1. orthorhombic MgLi2P (space group Pnma, no. 62): MACE-MPA-0 (machine-learned potential) B0 40 GPa
2. ZnIn6SiN8 (space group Pm): GFN1-xTB (tight binding) B0 71 GPa
3. tetragonal SnSiO4 (space group I-4, no. 82): DFT-PBE B0 21 GPa
4. monoclinic InGaAlN3 (space group Cm, no. 8): DFT-PBEsol B0 173 GPa
5. tetragonal YCoAgB2 (space group I-4m2, no. 119): PET-OMat-S (machine-learned potential) B0 151 GPa
6. rhombohedral PbMgS2 (space group R-3m, no. 166): DFT-PBEsol B0 68 GPa
7. cubic InB3P4 (space group P-43m, no. 215): DFT-PBEsol B0 125 GPa
8. half-Heusler TiPdSn (space group F-43m, no. 216): PET-MAD-S 1.6 (machine-learned potential) B0 119 GPa
9. cubic ScN (space group Fm-3m, no. 225), on the lattice of InN: rev-vdW-DF2 B0 107 GPa [lab value: ScN (Fm-3m): bulk modulus = 221 GPa (powder, synchrotron XRD in a diamond anvil cell to 53.9 GPa)]
10. hexagonal In2GaAlO6 (space group P-6m2, no. 187): SevenNet-l3i5 (machine-learned potential) B0 171 GPa
11. rhombohedral TlBGaAl2As5 (space group R3m, no. 160): PET-OMat-S (machine-learned potential) B0 63 GPa
12. NaPb (space group P4/mmm): MACE-MPA-0 (machine-learned potential) B0 24 GPa
13. monoclinic SnPtS2Se2 (space group P2/m, no. 10): MACE-MPA-0+D3(BJ) (machine-learned potential) B0 54 GPa
14. Lu2Zr2O7 pyrochlore: SevenNet-0 (machine-learned potential) B0 174 GPa
15. orthorhombic AgTlTe (space group Pnma, no. 62): DFT-PBEsol B0 46 GPa
16. cubic BaMgGe (space group F-43m, no. 216): DFT-PBEsol B0 34 GPa
17. ScCdSi (space group P-6m2): PET-OMat-S (machine-learned potential) B0 72 GPa
18. delta-NbN, on the lattice of ZrN: MACE-MPA-0 (machine-learned potential) B0 155 GPa [lab value: NbN (Fm-3m): bulk modulus = 319 GPa (on a polycrystal)]
19. orthorhombic CoIrGeSi (space group Pmm2, no. 25): PET-OMat-S (machine-learned potential) B0 183 GPa
20. orthorhombic CdCoO2 (space group Pmc2_1, no. 26): PET-OMat-S (machine-learned potential) B0 106 GPa
21. PbTiO2Te (space group P4/mmm): SevenNet-0 (machine-learned potential) B0 88 GPa
22. tetragonal CaOsS3 (space group I4/mcm, no. 140): MACE-MPA-0 (machine-learned potential) B0 108 GPa
23. tetragonal Ga4AlP5 (space group I-4m2, no. 119): GFN1-xTB (tight binding) B0 69 GPa
24. monoclinic Hf2Nb2CN3 (space group Pm, no. 6): PET-OMat-S (machine-learned potential) B0 255 GPa
25. SiSSe (space group P3m1), on the lattice of GeSSe: PET-OMat-S+D3(BJ) (machine-learned potential) B0 17 GPa
26. trigonal RhNi2Fe3 (space group P3m1, no. 156): PET-OMat-S (machine-learned potential) B0 179 GPa
27. ZnSnO3 (space group R32): rigid-ion Morse (force field) B0 160 GPa
28. tetragonal Pt2LiIn (space group P4/mmm, no. 123): DFT-PBEsol B0 153 GPa
29. NiPdGe2Co4O8 (space group C2/m): MACE-MPA-0 (machine-learned potential) B0 154 GPa
30. KPd2As2 (space group P4/mmm): DFT-PBE B0 41 GPa
31. monoclinic Y2GeHfO7 (space group Cm, no. 8): MACE-MPA-0 (machine-learned potential) B0 110 GPa
32. cubic Be4MnZn (space group F-43m, no. 216): PET-OMat-S (machine-learned potential) B0 133 GPa